CdHgS2 (P3m1) (+2% uniaxial strain along [0001], other dimensions held) was studied in PBEsol, where its wavenumber of the lowest-lying optical phonon at the Brillouin zone centre (negative if imaginary) equals 34.82 cm⁻¹.
Within HSE06@PBE, CuAu-ordered GaP0.5As0.5 (-0.8% equibiaxial strain in (001)) is found to have a computed bandgap of 1.64 eV. In the lab, unstrained GaP0.5As0.5 (alloy, F-43m) shows a band gap of 2.0 eV (300 K).
Within PET-OMat-S (machine-learned potential), L12 AgAu3 is found to have a cell volume per atom of 17.9 Å³ per atom.
Within PET-OMat-S (machine-learned potential), Pb3HgS4 (R-3m, rhombohedral) is found to have a wavenumber of the lowest-lying optical phonon at the Brillouin zone centre (negative if imaginary) of 15.70 cm⁻¹.
Within LAK, La2ScNb (Pmm2, orthorhombic) (remark: doubtful: it includes the strain energy of another functional's geometry) is found to have an E_f of 0.59 eV per atom.
Within WC, NaLaZr2O6 (Pmma, orthorhombic) (ordered Pmma structure with 67% unlike-atom pairs) is found to have an orientationally averaged effective hole mass (harmonic average) of 1.826 m0.
Within LDA, a two-dimensional crystal of Ge2MoCrTe6 is found to have an ionization potential (IP) of 5.19 eV.
Within GFN1-xTB (tight binding), ordered Sn0.2Si0.3Ge0.5 (I-4m2, tetragonal) is found to have a wavenumber of the lowest-lying optical phonon at the Brillouin zone centre (negative if imaginary) of 34.30 cm⁻¹.
Within PET-OMat-S (machine-learned potential), FePd3Co3Al (P-4m2, tetragonal) is found to have a G_VRH of 48.37 GPa, an isotropic Young's modulus in the Voigt–Reuss–Hill (VRH) scheme of 130.4 GPa, a c11 of 160.0 GPa, a c12 of 132.0 GPa, a c13 of 128.5 GPa and a c33 of 199.9 GPa.
Si5C3 (P-43m, cubic) (-1.5% equibiaxial strain in (001)) was studied in HSE06, where its computed bandgap equals 0.00 eV.
Within PBEsol, a two-dimensional crystal of molybdenum(VI) oxide (MoO3) (ε_biax = +3% in plane) is found to have a CBM depth below vacuum of 6.61 eV.
Within PBE, Mg5Hg (P2/m, monoclinic) (remark: without LO-TO splitting) is found to have a highest optical phonon frequency at Γ of 283 cm⁻¹.
Sc2In2Al3N7 (Cm) (-0.75% biaxial strain in the (001) plane) was studied in PBEsol, where its orientationally averaged effective hole mass (harmonic average) equals 0.553 m0, its energy difference ΔE with respect to the unstrained lattice equals 1.742 meV/atom and its average in-plane normal stress (+ tensile, − compressive) equals -3.397 GPa.
YScAlN3 (Cm, monoclinic) (+1% strain applied along the [010] axis) was studied in PBEsol (remark: doubtful), where its electron band mass equals 0.29 m0.
Pt3Zn3AlSn (Amm2, orthorhombic) (external pressure of 3 GPa) was studied in MACE-MPA-0 (machine-learned potential), where its cell volume per atom equals 15.4 Å³ per atom.
cadmium sulphide (CdS) (F-43m, cubic) (lattice fixed to that of CdSe) was studied in PET-OMat-S (machine-learned potential) (remark: without LO-TO splitting), where its highest optical phonon frequency at Γ equals 162 cm⁻¹. Experiment gives unstrained CdS (P63mc) a zone-centre TO phonon of 239 cm⁻¹.
Within PBEsol, ZnPbSi (P6_3/mmc, hexagonal) (remark: doubtful: the cell is unstable against strain in DFT) is found to have a c11 of -6.82 GPa, a c12 of 164.2 GPa, a c13 of 33.33 GPa, a c33 of 96.29 GPa and a c44 of -13.19 GPa.
Within rev-vdW-DF2, molybdomenite (lead selenite) is found to have a distance from selenium to the closest atom in its first coordination shell of 1.720 angstrom and a longest Se–neighbour distance in the first coordination sphere of 1.743 angstrom.
Within PBE, beta-silicon nitride (starting from the P63 structure) is found to have a computed minimum direct band gap of 4.410 eV. As measured, Si3N4 (c (cubic), Fd-3m) has a band gap of 4.8 eV.
Within SevenNet-l3i5 (machine-learned potential), Li6TaNbO16 (C2, monoclinic) is found to have a cell volume per atom of 11.4 Å³ per atom.
Within PBE, MgZnGeO4 (I212121) (+1.2% uniaxial strain along [010]) is found to have a computed minimum direct band gap of 2.562 eV.
Mn3B2TiO8 (Pmc2_1, orthorhombic) was studied in PBE+U, where its E_f equals -2.65 eV per atom.
Within LDA, La2Y2Si3 (P-6m2) (at 1.5 GPa) is found to have a computed bandgap of 0.00 eV.
Within PET-OMAD-S (machine-learned potential), BiNbSe4 (P-6m2) (remark: doubtful: it includes the strain energy of another functional's geometry) is found to have an E_f of -0.37 eV per atom.
Within MACE-MPA-0+D3(BJ) (machine-learned potential), InAlO3 (R32) (-1.2% biaxial strain in the (10-10) plane) is found to have a cell volume per atom of 10.5 Å³ per atom.
Within PBE, beta-tin(IV) nitride (-2% strain applied along the [0001] axis) is found to have a cell volume per atom of 17.2 Å³ per atom.
Pb2SnTiO6 (Fm-3m, cubic) was studied in LDA (VWN), where its computed bandgap equals 2.59 eV.
TaW7 (P2/m) (-0.75% uniaxial strain along [001]) was studied in EAM (force field), where its cell volume per atom equals 16.0 Å³ per atom.
rock-salt vanadium mononitride was studied in r²SCAN, where its cell volume per atom equals 8.7 Å³ per atom. In experiments on it, the volume is 8.77 Å³/atom (diffraction).
Within rev-vdW-DF2, layered LiTiS2 (P-3m1) is found to have a computed bandgap of 0.00 eV.
Within PBEsol, Ru2RhPt (P3m1) (-2.4% uniaxial strain along [1-100]) is found to have a mean transverse normal strain of 0.693 %.
Within PBEsol, K2NiO2 (I4/mmm, tetragonal) is found to have an incompressibility of 32 GPa.